Compound & Space group & Case & Functional & Result & experiment \\
\hline
B2 cesium iodide & - & - & PET-OMATPES (a learned potential that was trained on r²SCAN), at its own relaxed structure and not DFT's & E_f -1.78 eV per atom & formation enthalpy = -337 kJ/mol (298 K) \\
LaNiO2 & P4/mmm & - & vdW-DF3-opt2 & a-axis length 3.930 angstrom; c 3.354 angstrom & a = 3.958, c = 3.363 Å (infinite-layer tetragonal, 300 K, powder XRD) \\
TiCoSn & F-43m & - & BEEF-vdW & magnetic moment per atom 0.30 μB/atom & saturation moment per atom = 0.119 μB (C1_b half-Heusler) \\
C2MgNa2O6 & R-3 & - & PBE+D3 & a-axis length 4.952 angstrom; c 16.346 angstrom & a = 4.96, c = 16.53 Å \\
sillenite-type bismuth silicon oxide & - & - & r²SCAN0 & aggregate shear modulus 29.6 GPa; polycrystalline elastic modulus E 77.4 GPa; effective isotropic Poisson ratio 0.306; elastic tensor component C11 137 GPa; elastic tensor component C12 31.1 GPa; elastic tensor component C13 31.1 GPa & shear modulus = 33 GPa, Young's modulus = 84 GPa, Poisson's ratio = 0.28, C11 = 128 GPa (cubic, single crystal), C12 = 29.7 GPa (cubic, single crystal, 298 K) \\
ulexite (NaCaB5O6(OH)6·5H2O) & - & - & r²SCAN+D3 & calculated Eg 5.92 eV & - \\
rock-salt strontium telluride & - & - & optB86b-vdW & elastic tensor component C33 87.2 GPa; elastic tensor component C44 15.0 GPa; elastic tensor component C66 15.0 GPa & - \\
hexagonal Mn5Si3 & P6_3/mcm & - & r²SCAN0 & spin moment of manganese 4.16 Bohr magnetons & ordered moment = 2.3 μB (for Mn, the largest of the sites' moments) \\
spinel CdCr2O4 & Fd-3m & - & optB86b-vdW & calculated min. direct gap 1.45 eV & - \\
phosphoric acid (H3PO4) & P2_1/c & - & PBEsol & volume per atom 10.5 Å3/atom & volume = 9.77 Å³/atom (295 K, diffraction) \\
fcc palladium & - & - & LAK & a-axis length 4.025 angstrom & a = 3.89 Å (cubic) \\
GeTe4Zr & Cmc2_1 & - & PBE0 & calculated min. direct gap 1.62 eV & - \\
L12 LuPt3 & Pm-3m & - & OFR2 & E_f -1.07 eV per atom & - \\
CInTi2 MAX phase & - & - & optB86b-vdW & aggregate shear modulus 102 GPa; polycrystalline elastic modulus E 244 GPa; effective isotropic Poisson ratio 0.200; elastic tensor component C11 294 GPa; elastic tensor component C12 70.6 GPa; elastic tensor component C13 59.4 GPa & - \\
perovskite potassium magnesium fluoride & Pm-3m & - & rVV10 & a-axis length 4.014 angstrom & a = 3.973 Å (perovskite, cubic or pseudocubic perovskite cell) \\
jeppeite (potassium hexatitanate) & C2/m & - & MS2 & E_f -3.06 eV per atom & - \\
chalcopyrite silver indium telluride & - & - & PBEsol & volume per atom 33.0 Å3/atom & volume = 33.02 Å³/atom (diffraction) \\
sodium hydride (NaH) & Fm-3m & - & revPBE & volume per atom 14.9 Å3/atom & volume = 14.53 Å³/atom (diffraction) \\
tetragonal barium titanate & P4mm & - & r2SCAN & calculated Eg 2.22 eV & band gap = 3.2 eV \\
triclinic copper tungstate & P-1 & - & r²SCANh & E_f -1.80 eV per atom & formation enthalpy = -1105 kJ/mol (298 K) \\
zinc-blende boron phosphide & F-43m & - & revPBE+D3 & calculated Eg 1.20 eV & band gap = 2.0 eV (298 K) \\
strontium (Sr) & Fm-3m & - & HSE06 & incompressibility 11 GPa & bulk modulus = 11.6 GPa (fcc) \\
alpha-MnAs & P63/mmc & - & AM05 & E_f -0.22 eV per atom & formation enthalpy = -14 kcal/mol (298 K) \\
orthorhombic holmium cobaltite & - & - & rev-vdW-DF2 & a-axis length 5.470 angstrom; b lattice parameter 7.327 angstrom; c 5.081 angstrom & a = 5.416, b = 7.375, c = 5.144 Å (diffraction, on the paper's own axes) \\
thallium bismuth telluride (TlBiTe2) & R-3m & - & B3LYP & calculated Eg 1.29 eV & - \\
monazite neodymium phosphate & - & - & vdW-DF-cx & incompressibility 125 GPa & bulk modulus = 127 GPa (polycrystal) \\
osmium dioxide (OsO2) & P4_2/mnm & - & r²SCAN+D4 & E_f -1.07 eV per atom & formation enthalpy = -70.4 kcal/mol, or -1.02 eV/atom (298 K) \\
berndtite (tin disulfide) & P-3m1 & - & r²SCAN+rVV10 & E_f -0.52 eV per atom & formation enthalpy = -40 kcal/mol, or -0.578 eV/atom (berndtite) \\
cesium hydroxide (CsOH) & Cmc2_1 & - & LDA & volume per atom 16.2 Å3/atom & - \\
ferroelectric tin thiohypodiphosphate & - & - & BEEF-vdW & E_f -0.39 eV per atom & - \\
RbY(TeO3)2 & Pnma & - & r²SCANh & calculated min. direct gap 4.23 eV & - \\
CsAg5Te3 & P42/mnm & on the r2SCAN+rVV10 structure & DD-RSH-CAM & calculated min. direct gap 0.68 eV & - \\